First-principles data

* γ-silicon nitride, structure from r2SCAN relaxation: r²SCAN with independent particles and HSE06's gap, where absorption reaches 1 per μm theoretical optical gap 5.89 eV [expt.: band gap = 5.05 eV (γ, spinel)]
* D023 HfAl3 [I4/mmm]: LAK formation energy -0.42 eV/atom [expt.: formation enthalpy = -148 kJ/mol (give or take 0.021, at 300 K, by direct drop calorimetry)]
* Ba<sub>3</sub>Dy<sub>2</sub>P<sub>4</sub>S<sub>16</sub> [Pbcn]: GGA-PBEsol lattice constant a 18.908 Å, lattice constant b 10.194 Å, lattice constant c 12.507 Å [expt.: a = 19.112, b = 10.265, c = 12.602 Å (293 K, diffraction, on the paper's own axes)]
* chalcopyrite zinc tin arsenide [I-42d]: SCAN theoretical band gap 0.11 eV [expt.: band gap = 0.7 eV]
* RbCuZrS<sub>3</sub> [Cmcm]: GGA-PBE lattice constant a 3.780 Å, lattice constant b 14.955 Å, lattice constant c 9.845 Å [expt.: a = 3.76 Å (single crystal, 293 K, single-crystal X-ray diffraction, on the paper's own axes)]
* LuPd<sub>3</sub> [Pm-3m]: vdW-DF3-opt2 volume 16.6 Å³/atom [expt.: volume = 16.43 Å³/atom (diffraction)]
* Nb5Ga3 [I4/mcm]: DFT-LDA volume 16.1 Å³/atom [expt.: volume = 16.78 Å³/atom (diffraction)]
* GdFe3(BO3)4 [R32]: revPBE+D3 (remark: D3 may have made this false) volume 10.2 Å³/atom [expt.: volume = 9.87 Å³/atom (297 K, diffraction)]
* galena (lead(II) sulfide): r²SCAN-L lattice constant a 5.987 Å [expt.: a = 5.936 Å (cubic, 299 K)]
* platinum diarsenide [Pa-3]: B3LYP bulk modulus 133 GPa [expt.: bulk modulus = 220 GPa (high-pressure equation of state)]
* rock-salt zirconium nitride [Fm-3m]: PBE+D3 bulk modulus 264 GPa [expt.: bulk modulus = 248 GPa]
* vanadyl molybdate [P4/n]: HSEsol theoretical least direct gap 3.01 eV [expt.: optical gap = 0.9 eV (direct allowed extrapolation, lower of two edges, photoacoustic spectroscopy)]
* B2 HfRu [Pm-3m]: r²SCANh volume 16.8 Å³/atom [expt.: volume = 16.77 Å³/atom (diffraction)]
* rock-salt rubidium chloride, after r2SCAN+rVV10 structural relaxation: an optimally tuned hybrid with spin-orbit coupling theoretical least direct gap 8.88 eV [expt.: band gap = 8.3 eV]
* MoSi2-type OsAl<sub>2</sub>: RPBE theoretical least direct gap 1.20 eV
* KNb3O8 [Cmcm]: HSE (remark: the highest polar mode's) TO phonon at Γ 1022 cm⁻¹
* orthorhombic chromium arsenide: r²SCANh formation energy -0.44 eV/atom
* cotunnite (PbCl2) [Pnma]: HSE lattice constant a 7.767 Å, lattice constant b 4.555 Å, lattice constant c 9.400 Å [expt.: a = 7.605 Å (compiled crystal data, on the paper's own axes)]
* rock-salt rubidium iodide [Fm-3m], after r2SCAN+rVV10 structural relaxation: r²SCAN+rVV10 with independent particles and G0W0's gap, at 589 nm refractive index 1.64, birefringence 0.000 [expt.: refractive index = 1.6474 (at 589.3 nm)]
* chromium(III) oxychloride [Pmmn]: BEEF-vdW elastic constant C33 26.4 GPa, elastic constant C44 8.2 GPa, elastic constant C66 52.0 GPa
* rock-salt ytterbium monosulfide [Fm-3m]: vdW-DF2 (remark: without LO-TO splitting) highest zone-center phonon 185 cm-1 [expt.: zone-centre TO phonon = 195 cm⁻¹ (300 K)]
* C14 ScFe<sub>2</sub> [P6<sub>3</sub>/mmc], structure from r2SCAN relaxation: RPA formation energy -0.19 eV/atom
* CaWO4 [I41/a]: revTPSS isotropic shear modulus 32.6 GPa, isotropic Young's modulus 85.7 GPa, isotropic Poisson's ratio 0.316, elastic constant C11 139 GPa, elastic constant C12 64.1 GPa, elastic constant C13 42.9 GPa [expt.: shear modulus = 37.41 GPa (tetragonal, 293 K, Hill average of single-crystal elastic constants), Young's modulus = 96 GPa, Poisson's ratio = 0.299 (tetragonal, 293 K, Hill average of single-crystal elastic constants), C11 = 143 GPa (single crystal, 293 K), C12 = 55.4 GPa (single crystal, 293 K), C13 = 50.4 GPa (single crystal, 293 K)]
* marcasite-type iron diselenide: optB88-vdW volume 16.9 Å³/atom [expt.: volume = 16.58 Å³/atom (diffraction)]
* wolframite indium tantalate [P2/c]: BEEF-vdW lattice constant a 4.892 Å, lattice constant b 5.893 Å, lattice constant c 5.231 Å, cell angle β 91.35 degrees [expt.: a = 4.826, b = 5.775, c = 5.155 Å (wolframite, powder XRD, on the paper's own axes)]
* MnAl2O4 spinel [Fd-3m]: r²SCAN+D3 (remark: D3 may have made this false) spin moment of Mn 3.94 μB [expt.: ordered moment = 3.7 μB (spinel, for Mn, neutron diffraction)]
* Cs<sub>2</sub>CdSn<sub>3</sub>Se<sub>8</sub> [P2<sub>1</sub>2<sub>1</sub>2<sub>1</sub>], after r2SCAN+rVV10 structural relaxation: G0W0@r²SCAN, plus r²SCAN's shift by spin-orbit coupling theoretical least direct gap 2.39 eV [expt.: band gap = 2.16 eV (orthorhombic)]
* trinickel silicide [Pm-3m]: revPBE magnetic moment 0.00 μB/atom
* defect chalcopyrite zinc thiogallate [I-4]: optB86b-vdW volume 20.8 Å³/atom
* α-CoI2 [P-3m1]: r²SCAN spin moment of Co 2.52 μB
* orthorhombic beryllium silicon nitride [Pna2<sub>1</sub>]: PBE0 lattice constant a 4.962 Å, lattice constant b 5.730 Å, lattice constant c 4.660 Å [expt.: a = 4.977, b = 5.747, c = 4.674 Å (diffraction, on the paper's own axes)]
* CsYCdSe<sub>3</sub> [Cmcm]: HSE volume 32.3 Å³/atom [expt.: volume = 30.91 Å³/atom (153 K, diffraction)]